{"formula": "gamma-CuBr", "lab value": "bulk modulus = 36.6 GPa (powder, high-pressure neutron diffraction)", "xc": "r2SCAN+rVV10", "incompressibility [GPa]": 54}
{"formula": "Ti2TaPt5", "sg": "P4/mmm", "xc": "r²SCAN", "incompressibility [GPa]": 248}
{"formula": "Nb36Ga17GeC18", "sg": "P-6m2, No. 187", "xc": "r²SCAN", "E_f [eV per atom]": -0.60}
{"formula": "FeSiB", "sg": "C2/m, No. 12", "xc": "r²SCAN", "D_calc [g cm⁻³]": 5.25, "E_compound − E_competing phases [meV per atom]": 58, "atomization energy per atom [eV per atom]": 5.35, "D(E_F) [per eV per atom]": 0.09}
{"formula": "Ta2W5", "sg": "R-3m, No. 166", "case": "Cu in dilute solid solution", "xc": "r²SCAN", "enthalpy of dissolution per Cu atom [eV]": 1.67, "Cu dissolution enthalpy under solute-saturated conditions [eV]": 1.67, "Cu solute misfit volume ΔV [Å^3]": -2.3, "change in heat of solution ΔH_sol on going from the elemental reference to saturation [eV]": 0.00}
{"formula": "Hf2Mn", "sg": "Fd-3m, No. 227", "case": "no spin", "xc": "r²SCAN", "incompressibility [GPa]": 149}
{"formula": "ZrNbGe", "sg": "Pnma, No. 62", "xc": "r²SCAN", "average volume per atom [Å^3/atom]": 18.6}
{"formula": "Cd3Te2Se", "sg": "Imm2, No. 44", "xc": "r2SCAN+rVV10", "D_calc [g cm⁻³]": 5.73, "E_compound − E_competing phases [meV per atom]": 8, "atomization energy per atom [eV per atom]": 2.53}